Calculated properties

Task: estimate the HSE result for Ge2Sc2S2Te3 (R3m).
Answer: calculated bandgap energy 0.8 eV

Q: What does HSE give for Ga3BP4 (R3m) (5 GPa)?
A: The calculated bandgap energy is 1.5 eV.

Q: What does r²SCAN give for InAlP2 (P3m1) (-2.25% uniaxial strain parallel to [0001])?
A: The calculated bandgap energy is 1.9 eV.
In experiments on Al0.5In0.5P (alloy, F-43m), the smallest direct gap is 2.69 eV (film, 5 K).

Q: What does r²SCAN give for Sr3In2O6 (I4/mmm) (at the lattice parameters of Sr3Ga2O6)?
A: The calculated bandgap energy is 1.9 eV.